Simulation summary

| crystal | symmetry | case | experiment | functional | remark | result |
|---|---|---|---|---|---|---|
| Mg(NO3)2 | Pa-3 | - | - | r²SCAN | - | bulk modulus B0 42 GPa |
| olivine-type Ca₂SiSe₄ | - | - | - | r2SCANh | - | E_f -1.59 eV/atom |
| Bi₄GeSe₇ | No. 164 | Zn in an interstitial position | - | the study of a defect (r2SCAN+rVV10, against HSE06's band edges) | - | defect formation energy (DFE) with EF at the center of the band gap, under defect-favoring growth conditions 0.49 eV; formation energy of the interstitial with the Fermi level at midgap, referenced to the pure element -0.69 eV |
| Ir₈As₂₃P(001) | No. 6 | - | - | r²SCAN | may be polar | surface energy σ 1.25 J/m2 |
| Li₂Ti₄O₉ | No. 165 | - | - | r²SCAN | - | calculated Eg 3.44 eV |
| Ge₇TaTe₁₆ | No. 82 | - | - | r2SCAN+rVV10 | - | calculated Eg 0.23 eV |
| Sc₄HfN₅(001) | No. 139 | - | - | r²SCAN | - | molecular H₂ adsorption energy (DFT, r2SCAN) -0.08 eV |
| Ag₃PS₄ | No. 31 | - | band gap 2.43 eV (powder, diffuse reflectance) | HSE06 | - | calculated Eg 2.21 eV |
| HfSi2O6 | C2/c | interstitial Cl | - | r²SCAN | - | binding energy of a single interstitial Cl atom -2.26 eV; relaxation volume of one Cl interstitial 13.6 Å^3; change in total magnetic moment of the cell on adding one Cl atom 1 Bohr magnetons |
| NpAsTe | P21/m | - | - | r2SCAN+rVV10 | - | magnetization M 0.00 μB per atom |
| scheelite-type CaZnF₄ | - | - | - | r2SCAN+rVV10 | - | magnetization M 0.00 μB per atom |
| x-Ca₂SiO₄ | No. 14 | - | - | HSE06 | - | calculated Eg 6.13 eV |
| rhombohedral GdOF | - | - | - | r²SCAN | - | G 65 GPa; Young modulus 169 GPa |
| 1T-RhTe₂ | No. 164 | - | - | r2SCAN+rVV10 | - | E_f -0.44 eV/atom |
| CdAl₄As₄S(11-20) | No. 160 | - | - | the study of adsorption in HSE06+D4 (starting from r2SCAN's structures) | - | ΔE_ads of O (HSE06-D4) 0.30 eV; ΔE_ads of S (HSE06-D4) -0.30 eV; E_ads(O) − E_ads(S) (HSE06+D4) 0.602 eV |
| L21 Ni₂NbSn(110) | - | NSP calculation | - | LDA | - | surface energy σ 1.62 J/m2 |
| Ba₇Sr₈MoO₁₆ | No. 12 | - | - | r²SCAN | - | bulk modulus B0 81 GPa |
| ScSnH | No. 63 | - | - | r²SCAN | - | density 5.60 g/cm³; E_hull (compound itself excluded from the hull) 166 meV/atom; atomisation energy per atom 3.66 eV/atom; DOS(EF) 0.26 per eV per atom |
| Co3Pd | P63/mmc | dilute Fe solute | - | r²SCAN | - | solution energy of Fe -0.10 eV; Fe solution enthalpy at saturation 0.54 eV; change in crystal volume on incorporating a single iron impurity 1.4 Å^3 |
| Ta₅W₃ | No. 47 | NSP calculation | - | r²SCAN | - | cell volume per atom 17.1 Å³/atom |
| Cs12Hg12GaSb11Se36 | Cm | - | - | HSEsol | - | calculated Eg 1.73 eV |
| Pt3Sn2 | Pnma | - | - | r²SCAN | - | magnetization M 0.00 μB per atom |
| Ho3PbN | Pm-3m | - | - | RPA on RPBE's orbitals, for r2SCAN's lowest face | - | surface energy γ (RPA) 1.10 J/m2 |
| Mg2GeS4 | Pnma | Li on Mg's site | - | r2SCAN, against HSE06's band edges | - | donor transition level below the conduction band minimum 2.63 eV; depth of the defect's deepest level from the nearer band edge 0.86 eV; acceptor level above the VBM 0.86 eV |
| Cu₂HgIn₂S₅ | No. 20 | - | - | r²SCAN | - | r2SCAN electronic dielectric constant 10.97 |
| antiperovskite La₃InN(111) | No. 221 | - | - | r2SCAN+rVV10 | - | surface energy σ 1.23 J/m2 |
| Bi4As3Se | Pm | - | - | r2SCAN+rVV10 | - | cell volume per atom 27.7 Å³/atom |
| MgNi₂F₆ | No. 136 | ion: F, by: vacancy, directions: 3 | - | a search for hops corrected in HSE06 (with a learned potential, which alone relaxed some or all structures) | - | F vacancy migration barrier for 3D diffusion (HSE06) 0.847 eV |
| Sc₂Ni₃Si₄ | No. 64 | - | - | r²SCAN | - | density 5.20 g/cm³; E_hull (compound itself excluded from the hull) 25 meV/atom; atomisation energy per atom 5.29 eV/atom; DOS(EF) 0.46 per eV per atom |
| In2SeS2 | I41/amd | (001) surface | - | r²SCAN | - | VBM depth below vacuum 5.77 eV |
| BaGe(AsO₄)₂ | No. 12 | - | - | r²SCAN | - | G 46 GPa; Young modulus 113 GPa |
| Ga3O3(PO4) | R3m | - | volume 11.06 Å³/atom (293 K, diffraction) | r2SCAN+rVV10 | - | cell volume per atom 11.0 Å³/atom |